DFT results

| Compound | Space group | Case | expt. | Method | Average volume per atom [Å³/atom] |
|---|---|---|---|---|---|
| InScN2 | P3m1 | at 6 GPa | - | MACE-MPA-0 (machine-learned potential) | 14.5 |
| MoO$_{6}$S | P4/n | - | MoO6S (C2/c): volume 14.08 Å³/atom (153 K, diffraction) | DFT (PBEsol) | 12.3 |
| MoNbSe$_{8}$W$_{2}$ | Pmm2 | - | - | rev-vdW-DF2 | 20.9 |
| CdCl2 | Fm-3m | - | CdCl2 (R-3m): volume 24.94 Å³/atom (diffraction) | PET-OMAD-S+D3(BJ) (machine-learned potential) | 21.8 |